Calculated properties

At the DFT-PBE level, GeCSi6 (R3) (-3% biaxial strain in the (0001) plane) shows a calculated electronic band gap of 0.00 eV.

According to hybrid DFT (HSE06), CsCl-type CsBr (Pm-3m, cubic) (on the lattice of CsCl) has a calculated electronic band gap of 5.96 eV. Experimentally, unstrained CsBr (Pm-3m) has a band gap of 7.3 eV.

According to DFT-PBE, NiMo2TiSi4 (Pm, monoclinic) (-3% uniaxial strain along [100], other dimensions held) has a calculated electronic band gap of 0.00 eV.

At the DFT-PBE level, KSrHfBiO6 (F-43m) (+1.5% biaxial strain in the (111) plane) (remark: doubtful) shows a calculated electronic band gap of 1.06 eV.

According to DFT (LDA), HfRu2IrO8 (P2/m) has a calculated electronic band gap of 0.00 eV.

At the GW (G0W0@PBEsol) level, InGaAl2N4 (P-42m) shows a calculated electronic band gap of 2.69 eV.

According to hybrid DFT (HSE06), Sn2Ge3Se3Te2 (R3m) (-1.2% uniaxial strain along [010]) (remark: doubtful: the step to a band edge, which was taken from another method's bands, may not hold here) has a calculated electronic band gap of 0.20 eV.

According to GW (G0W0@PBE), rock-salt LiCl has a calculated electronic band gap of 9.14 eV. When it is measured, the optical gap is 8.6 eV (lowest absorption peak).

According to hybrid DFT (HSE06), rhombohedral MnLaO3 has a calculated electronic band gap of 0.00 eV. Measurements on MnLaO3 (Jahn-Teller distorted perovskite, Pnma) find a band gap of 1.5 eV (single crystal, reflectance with Kramers-Kronig analysis).

According to hybrid DFT (HSE06), ordered WS0.5Se1.5 (P3m1, trigonal) (+0.75% uniaxial strain along [1-100]) has a calculated electronic band gap of 1.38 eV.

According to GW (G0W0@PBE), GaBAs2 (P-4m2, tetragonal) has a calculated electronic band gap of 0.98 eV.

At the DFT-PBE level, VRbCl3 (P6_3/mmc, hexagonal) shows a calculated electronic band gap of 0.45 eV.